Calculated properties

Au3Cu (Pmm2, No. 25) was studied in r2SCAN, where its volume equals 16 Å³ per atom. When Au3Cu (Pm-3m) is measured, the volume is 15.76 Å³/atom (diffraction).

rubidium hexafluoroiridate(V) (R-3m, No. 166) was studied in r2SCAN, where its volume equals 16 Å³ per atom.